Calculated properties

At the GGA-PBEsol level, CsLiAu<sub>2</sub>S<sub>2</sub> (space group No. 66) shows a net magnetic moment μ of 0.00 Bohr magnetons per atom.

According to r2SCAN+rVV10, Cs<sub>2</sub>YIO<sub>6</sub> (space group No. 225) has a volume per atom of 15.2 Å³ per atom.

According to HSE, MgAl2H8 (space group P1) has a calculated smallest direct gap of 4.21 eV.

At the r2SCAN+rVV10 level, Th<sub>3</sub>SbN<sub>3</sub>F<sub>3</sub> (space group No. 160) shows a formation energy per atom of -2.82 eV atom⁻¹.

Experiment gives MnPtGa (P63/mmc) a volume of 15.08 Å³/atom (diffraction). According to GGA-PBE, hexagonal MnPtGa has a volume per atom of 15.1 Å³ per atom.

According to GGA-PBE, YIrPtAl2 (space group I4mm) has a net magnetic moment μ of 0.00 Bohr magnetons per atom.

At the HSE level, PtSeI (space group No. 10) shows a calculated band-gap energy of 0.00 eV.

At the r²SCAN level, LaMoO<sub>4</sub> (space group No. 2) shows a net magnetic moment μ of 0.00 Bohr magnetons per atom.

According to r²SCAN, Mg<sub>2</sub>SiS<sub>4</sub> (space group No. 62) has a calculated smallest direct gap of 3.62 eV.

According to HSE, K<sub>3</sub>Au<sub>3</sub>Bi<sub>2</sub> (space group No. 59) has a calculated band-gap energy of 0.99 eV.

In the lab, SrCu2O2 (I41/amd) shows a density of 5.54 g/cm³ (single crystal, X-ray density, X-ray diffraction). At the r²SCAN level, SrCu<sub>2</sub>O<sub>2</sub> (space group No. 141) shows a density ρ of 5.61 g/cm^3, an E<sub>compound</sub> − E<sub>competing</sub> phases of 29 meV/atom and a crystal binding energy relative to isolated atoms of 4.58 eV atom⁻¹.

At the r²SCAN level, TlCaCl<sub>3</sub> (thallium calcium chloride) (space group No. 221) shows a modulus of rigidity (G) of 14 GPa and an elastic modulus of 35 GPa.

At the r²SCAN level, CsKSn<sub>2</sub>F<sub>6</sub> (space group No. 225) shows a modulus of rigidity (G) of 16 GPa and an elastic modulus of 43 GPa.

At the r2SCAN+U level, Na<sub>3</sub>VNF<sub>5</sub> (space group No. 2) shows a volume per atom of 13.4 Å³ per atom.

At the r²SCAN level, CaYNi<sub>4</sub>Si<sub>4</sub> (space group No. 123) shows a density ρ of 5.29 g/cm^3, an E<sub>compound</sub> − E<sub>competing</sub> phases of 2 meV/atom, a crystal binding energy relative to isolated atoms of 5.11 eV atom⁻¹ and an electronic DOS g(E<sub>F</sub>) of 0.53 per eV per atom.

At the r²SCAN level, CsNaMn<sub>4</sub>P<sub>4</sub> (space group No. 123) shows a maximum magnetic moment on an individual atom of 3.58 μB, a saturation magnetization of 0.00 T, an absolute spin polarisation at the Fermi level of 0.0 % and an energy of the lowest non-ferromagnetic order relative to the ferromagnetic state of -352 meV per magnetic atom.

At the HSE level, CsSbF<sub>6</sub> (cesium hexafluoroantimonate) (space group No. 186) shows a calculated smallest direct gap of 8.17 eV, a density ρ of 2.91 g/cm^3 and an E<sub>compound</sub> − E<sub>competing</sub> phases of 31 meV/atom.

According to r²SCAN, ThIrGe<sub>3</sub> (space group No. 107) has a volume per atom of 19.6 Å³ per atom.

At the r²SCAN level, NaCrTiO4 (space group P2/m) shows a density ρ of 3.74 g/cm^3 and a crystal binding energy relative to isolated atoms of 5.65 eV atom⁻¹.

At the r²SCAN level, ThCo<sub>4</sub>Sn (space group No. 216) shows a formation energy per atom of -0.01 eV atom⁻¹.

At the r²SCAN level, AgIrF6 (space group R-3) shows a density ρ of 6.02 g/cm^3, an E<sub>compound</sub> − E<sub>competing</sub> phases of -52 meV/atom, a crystal binding energy relative to isolated atoms of 3.51 eV atom⁻¹ and an electronic DOS g(E<sub>F</sub>) of 0.46 per eV per atom.

Experiment gives Sr3Cr2O8 (C2/c) a saturation moment per atom of 0.1515 μB (monoclinic, orbitally ordered, single crystal, in a saturating field, 1.5 K, pulsed high-field magnetisation). At the r2SCAN+U level, Sr3Cr2O8 (space group C2/c) shows a maximum magnetic moment on an individual atom of 0.77 μB, a saturation magnetization of 0.00 T and an energy of the lowest non-ferromagnetic order relative to the ferromagnetic state of -1 meV per magnetic atom.

According to r2SCAN+rVV10, KZrSe<sub>2</sub> (space group No. 166) has a volume per atom of 25.1 Å³ per atom.

According to r²SCAN, Hf<sub>2</sub>Ta<sub>3</sub>C<sub>5</sub> (space group No. 139) has a modulus of rigidity (G) of 222 GPa and an elastic modulus of 534 GPa.

At the GGA-PBE level, V<sub>2</sub>CoB<sub>2</sub> (space group No. 65) shows a density ρ of 6.37 g/cm^3, an E<sub>compound</sub> − E<sub>competing</sub> phases of 63 meV/atom, a crystal binding energy relative to isolated atoms of 6.28 eV atom⁻¹ and an electronic DOS g(E<sub>F</sub>) of 0.65 per eV per atom.

In the lab, SbTeI (C2/m) shows a formation enthalpy of -55.9 kJ/mol (at 298 K, by electromotive force measurements). At the r2SCANh level, SbTeI (antimony telluroiodide) (space group No. 12) shows a formation energy per atom of -0.27 eV atom⁻¹.

According to r²SCAN, Gd2Ni17 (space group R-3m) has a modulus of rigidity (G) of 85 GPa and an elastic modulus of 220 GPa.

At the GGA-PBE level, ErIr4B4 (space group P42/nmc) shows a formation energy per atom of -0.50 eV atom⁻¹.

At the r²SCAN level, Th<sub>2</sub>B<sub>2</sub>C<sub>3</sub> (space group No. 58) shows a net magnetic moment μ of 0.00 Bohr magnetons per atom.

At the GGA-PBE level, Th<sub>3</sub>Pt<sub>3</sub>As<sub>4</sub> (space group No. 220) shows a volume per atom of 22.1 Å³ per atom.

At the r²SCAN level, BaGa<sub>2</sub>O<sub>4</sub> (barium gallate) (space group No. 82) shows a net magnetic moment μ of 0.00 Bohr magnetons per atom.

According to r2SCAN+rVV10, BeSnF<sub>4</sub> (space group No. 85) has a net magnetic moment μ of 0.00 Bohr magnetons per atom.